CHGNet 0.3.0 (machine-learned potential) gives ordered Cd0.75Hg0.25Te (Amm2, orthorhombic) a volume of 37 Å3/atom.
PBEsol gives Hf4NbWN6 (Amm2, orthorhombic) a volume of 11 Å3/atom.
As measured, SbF3 (Ama2) at ambient pressure has a volume of 16.76 Å³/atom (diffraction). LDA gives SbF3 (antimony(III) fluoride) (P6_3, hexagonal) (at 4 GPa) a volume of 13 Å3/atom.
r2SCAN+D3(BJ) gives C6H8P2 (P2_1/c, monoclinic) (remark: doubtful: the cell isn't fully relaxed) a volume of 10 Å3/atom.